Crystal, Symmetry, System, Theory, Remark, Result, experiment
LiRhPdZn, F-43m, -, r²SCAN+rVV10, -, mean atomic volume 12.9 Å³ per atom, -
beta-molybdenum disilicide, P6₂22, +1.2% (10-10) biaxial strain, PBEsol, -, E_strain 5.986 meV per atom; direction-averaged in-plane stress σip (positive for tension) 5.929 GPa, -
Ti₅Cu₃, P-4m2, -, PBEsol, -, transverse sound velocity vt of the polycrystalline aggregate 3.099 km s⁻¹; ΘD (elastic) 425.0 K, -
Ba2H3Br, P-3m1, -, HSE06, -, calculated Eg 3.05 eV, -
Li2AgBiBr6, R3, +3% biaxial strain in the (0001) plane, r2SCAN, -, mean atomic volume 28.5 Å³ per atom, -
BaSr₃Ga₄In₄, Pm, -, PET-OMat-S (machine-learned potential), -, lowest zone-center optical phonon frequency (negative if imaginary) 53.23 cm⁻¹, -
Ta₂O₅ (tantala), Pbam, -, r2SCAN, -, calculated smallest direct gap 3.551 eV, "Ta2O5 (Amm2): band gap 4.0 eV (powder, diffuse reflectance)"
MgCdO₂, I-42d, -, r2SCAN, -, mh* (harmonic average over directions) 1.022 m0, -
SrCaPt2Ga2, P-3m1, -, r2SCAN, -, mean atomic volume 22.4 Å³ per atom, -
CaLa₂Te₃, P-3m1, -, PBEsol, -, stiffness matrix element C33 70.50 GPa; stiffness matrix element C44 43.94 GPa; polycrystalline Poisson's ratio ν (Hill average) 0.294; polycrystalline longitudinal elastic wave velocity vl 3.758 km s⁻¹; transverse sound velocity vt of the polycrystalline aggregate 2.030 km s⁻¹; ΘD (elastic) 212.2 K, -
MgGeP₂O₈, C2/m, -, r²SCAN+D3(BJ), -, calculated smallest direct gap 4.478 eV, -
K₆Ag₂IBr₃, C2, -, PBEsol, -, bulk modulus K 12 GPa, -
KLiO, Cmce, +2.25% shear deformation between [100] and [010], GW (G₀W₀@PBEsol), -, calculated Eg 4.60 eV, -
Hf2Si, I4/mcm, -1.2% biaxial strain in the (001) plane, PBEsol, without LO-TO splitting, highest-frequency Γ mode without LO–TO splitting 359 cm⁻¹, -
Hg₃MgSe₂Te₂, R3m, -, HSE06, -, E_form -0.52 eV atom⁻¹, -
AgMg₂AlTe₄, I-42m, at 1.5 GPa, HSE06, -, calculated smallest direct gap 2.780 eV, -
Y₃RuNi₂, P4/mmm, -, r2SCAN, -, mean atomic volume 19.3 Å³ per atom, -
Zr₂CoSi₂, C2/m, -3% axial strain along [100] at fixed cross-section, PET-OMat-S (machine-learned potential), -, lowest zone-center optical phonon frequency (negative if imaginary) 129.3 cm⁻¹, -
NaLi₃Se₂, P-4m2, -, MACE-MPA-0 (machine-learned potential), -, Hill shear modulus 18.94 GPa; E_Hill 47.24 GPa; stiffness matrix element C11 59.33 GPa; stiffness matrix element C12 16.43 GPa; stiffness matrix element C13 17.47 GPa; stiffness matrix element C33 58.75 GPa, -
Ba2TiFeO6, Fm-3m, -, r2SCAN, -, ρ 6.291 g/cm³; ⟨dNN⟩ 2.148 Å; lattice parameter along the a axis 7.941 Å; average nearest-neighbor distance at the 6-coordinate Ti site 1.989 Å, -
Cs₄Cu₃Ag, Pmm2, -1% (001) biaxial strain, r2SCAN, -, E_strain 0.514 meV per atom; direction-averaged in-plane stress σip (positive for tension) -0.213 GPa, -
Mg3HgS2Se2, R3m, -, r²SCAN+D3(BJ), without LO-TO splitting, highest-frequency Γ mode without LO–TO splitting 380 cm⁻¹, -
KNa₂Sb, R3m, -, PBEsol, -, E_form -0.38 eV atom⁻¹, -
PbGe₄S₂Se₃, R3m, -, PBEsol, -, E_form -0.30 eV atom⁻¹, -